Calculated properties

## trigonal Ta2Se (P-3m1)
vdW-DF-cx results
mass per unit volume: 12.54 g/cm^3
formation energy with respect to competing phases: 302 meV per atom
density of states at the Fermi level: 0.50 per eV per atom

## Na2ZnSiO4 (Pc)
r²SCAN results
mass per unit volume: 3.39 g/cm^3
formation energy with respect to competing phases: -19 meV per atom
crystal binding energy relative to isolated atoms: 4.80 eV atom⁻¹
lab value: density 3.4 g/cm³ (single crystal)

## cubic Ga4As3N(331) slab (P-43m)
r2SCAN+rVV10 results
surface energy per unit area: 0.9 J/m²

## Cd8Te7S (F-43m)
derived from a search for surface states (r2SCAN+rVV10) results
semi-local surface gap normalised to the bulk value, Eg,surf/Eg,bulk: 100 %

## monoclinic GaNiLa (P21/c)
r²SCAN results
V/N: 21 Å³ per atom
lab value: volume 20.64 Å³/atom (diffraction)

## orthorhombic Co6GeB2 (Immm)
r²SCAN results
compression modulus: 225 GPa

## Hg2CdSe3 (Cc)
r2SCANh results
magnetization M: 0.0 Bohr magnetons per atom

## orthorhombic VSnO4 (Cmmm)
harmonic phonons (r2SCAN+U, with PBEsol+U's Born charges) results
lowest q = 0 optical phonon wavenumber at the r2SCAN+U level (negative for an unstable mode): 108 cm⁻¹
r2SCAN+U maximum zone-center phonon frequency without the nonanalytic correction: 789 cm⁻¹
lowest phonon frequency at cell-doubling wave vectors (r2SCAN+U, negative if imaginary): 78 cm⁻¹
lowest phonon frequency ω_min in r2SCAN+U (negative if imaginary, otherwise set to 0): 0 cm⁻¹
highest r2SCAN+U phonon frequency: 809 cm⁻¹
average vibrational frequency from r2SCAN with a Hubbard U correction: 393 cm⁻¹

## rhombohedral ZrMnO3(02-21) slab (R3c)
r²SCAN results
surface energy per unit area: 1.6 J/m²

## tetragonal niobium oxyphosphate
HSE06 results
calculated minimum direct energy gap: 5.20 eV
calculated electronic band gap Eg with SOC included: 4.96 eV

## monoclinic GeNbTe6 (C2/m)
r2SCAN+rVV10 results
exfoliation energy per unit area: 22.4 meV/Å^2

## monoclinic ZnMg5O6 (C2/m)
r²SCAN results
compression modulus: 171 GPa

## monoclinic InScS3 (P21/m)
r2SCAN+rVV10 results
magnetization M: 0.0 Bohr magnetons per atom

## tetragonal Ti3B2 (P4/mbm)
r²SCAN results
formation energy per atom: -0.6 eV atom⁻¹

## tetragonal Lu2Ba3O6 (I4/mmm)
r²SCAN results
modulus of elasticity in shear: 43 GPa

## 6-manganese tetraphosphide (P-1)
r²SCAN results
compression modulus: 144 GPa

## monoclinic Nb5ZrC4 (C2/m), native C interstitial
r²SCAN results
interstitial carbon binding energy: 1.91 eV
relaxation volume of one C interstitial: 2.6 Å3
ΔM_tot of the cell on adding one C atom: 0.00 Bohr magnetons

## monoclinic BeZn2Te3 (Cc)
r2SCAN+rVV10 results
compression modulus: 55 GPa

## tetragonal Zr8N5(100) slab (P-4m2)
BEEF-vdW, on RPBE's structures results
adsorption energy ΔE_O calculated with the BEEF-vdW functional: -3.24 eV

## rhombohedral ScBiS3 (R3c)
r²SCAN results
mass per unit volume: 4.84 g/cm^3
formation energy with respect to competing phases: 38 meV per atom
crystal binding energy relative to isolated atoms: 4.31 eV atom⁻¹

## triclinic W12IrAl7O48 (P1)
r²SCAN results
compression modulus: 48 GPa

## CaV4O9 (P4/n)
r2SCAN+U results
Gibbs free energy of OH adsorption: -0.30 eV
OER overpotential: 1.45 V
reaction free energy of the OH* → O* step: 0.77 eV
abs(ΔG_O* − ΔG_OH* − 1.6 eV): 0.83 eV

## β-sodium gallate
an optimally tuned hybrid (PBE-based) results
optimally tuned αSR: 30.4 %
quadratic spread of the Wannier function used to tune the functional: 0.98 Å²

## hexagonal RhFe3 (P63/mmc)
r²SCAN results
mass per unit volume: 8.72 g/cm^3
formation energy with respect to competing phases: 175 meV per atom
crystal binding energy relative to isolated atoms: 4.85 eV atom⁻¹
density of states at the Fermi level: 0.61 per eV per atom